Calculated properties

compound  space group  theory  result  measured
ZrTiSe₄  C2/m  r²SCAN+D3(BJ)  atomic volume 24 Å^3/atom  ZrTiSe4 (P2/m): volume = 23.13 Å³/atom (diffraction)
MnFe₄PtNi₂  Cm  DFT (PBEsol)  enthalpy of formation 0.0 eV atom⁻¹  -